{"compound": "Sr3As4", "space_group": "Fdd2", "method": "PET-OMat-S (machine-learned potential)", "formation enthalpy [eV atom⁻¹]": -0.94}
{"compound": "Sn3Si5", "space_group": "Cm", "method": "PET-MAD-S 1.6 (machine-learned potential)", "formation enthalpy [eV atom⁻¹]": 0.22}
{"compound": "SiO2", "space_group": "P6422", "method": "SevenNet-l3i5+D3(BJ) (machine-learned potential)", "formation enthalpy [eV atom⁻¹]": -2.81, "experimental value": "SiO2 (P3221): formation enthalpy -910.6 kJ/mol (298.15 K, CODATA key value)"}
{"compound": "FeNiB2", "space_group": "Pmn21", "method": "PET-OMat-S (machine-learned potential)", "formation enthalpy [eV atom⁻¹]": -0.30}
{"compound": "Al4GaAsSb4", "space_group": "Cm", "method": "LAK", "formation enthalpy [eV atom⁻¹]": -0.29}
{"compound": "ZnNiNb3", "space_group": "I4mm", "method": "PET-OMat-S (machine-learned potential)", "formation enthalpy [eV atom⁻¹]": -0.06}
{"compound": "Sb4SeTe5", "space_group": "C2/m", "method": "PET-MAD-S 1.6 (machine-learned potential)", "formation enthalpy [eV atom⁻¹]": -0.18}
{"compound": "PtMoW2Te8", "space_group": "Pm", "method": "r2SCAN meta-GGA", "remark": "doubtful: it includes the strain energy of another functional's geometry", "formation enthalpy [eV atom⁻¹]": -0.15}
{"compound": "GaInTe5", "space_group": "I-4", "method": "DFT (PBE)", "formation enthalpy [eV atom⁻¹]": -0.23}
{"compound": "SnInAu", "space_group": "C2/m", "method": "DFT (PBE)", "formation enthalpy [eV atom⁻¹]": -0.12}
{"compound": "Os2LuSi2", "space_group": "I4/mmm", "method": "PET-MAD-S 1.6 (machine-learned potential)", "formation enthalpy [eV atom⁻¹]": -0.72}
{"compound": "ZnMgSe2", "space_group": "P3m1", "method": "DFT (PBE)", "formation enthalpy [eV atom⁻¹]": -0.97}
{"compound": "Ga2In2PSb3", "space_group": "R3m", "method": "PET-OMat-S (machine-learned potential)", "formation enthalpy [eV atom⁻¹]": -0.14}
{"compound": "AgPt", "space_group": "P-6m2", "method": "DFT (PBE)", "formation enthalpy [eV atom⁻¹]": -0.03}
{"compound": "γ-Si2GeN4", "method": "MACE-MPA-0 (machine-learned potential)", "formation enthalpy [eV atom⁻¹]": -0.73}
{"compound": "PtIrGeSi", "space_group": "Pmn21", "method": "MACE-MPA-0 (machine-learned potential)", "formation enthalpy [eV atom⁻¹]": -0.56}
{"compound": "Zr4CN", "space_group": "Cmmm", "method": "DFT (PBE)", "remark": "doubtful: it includes the strain energy of another functional's geometry", "formation enthalpy [eV atom⁻¹]": -0.96}
{"compound": "W2MoTe3SSe2", "system": "sheet", "method": "r2SCAN meta-GGA", "formation enthalpy [eV atom⁻¹]": -0.41}
{"compound": "In3ZnSe3S", "space_group": "Pm-3m", "method": "DFT (PBEsol)", "formation enthalpy [eV atom⁻¹]": -0.43}
{"compound": "SnGeSi2O8", "space_group": "Pm", "method": "PBE+D3(BJ)", "remark": "doubtful: it includes the strain energy of another functional's geometry", "formation enthalpy [eV atom⁻¹]": -1.99}
{"compound": "Ni2IrCoTi4Si4", "space_group": "Pm", "method": "DFT (PBE)", "formation enthalpy [eV atom⁻¹]": -0.86}
{"compound": "orthorhombic zinc silicon nitride", "method": "DFT (PBE)", "remark": "doubtful: it includes the strain energy of another functional's geometry", "formation enthalpy [eV atom⁻¹]": -0.80}
{"compound": "Mo3S5Se", "space_group": "Cm", "system": "ultrathin sheet, 1-layer", "method": "PET-OMAD-S+D3(BJ) (machine-learned potential)", "formation enthalpy [eV atom⁻¹]": -0.87}
{"compound": "HfTiSi2Te8", "system": "sheet", "method": "LDA+SOC", "remark": "doubtful: it includes the strain energy of another functional's geometry", "formation enthalpy [eV atom⁻¹]": -0.32}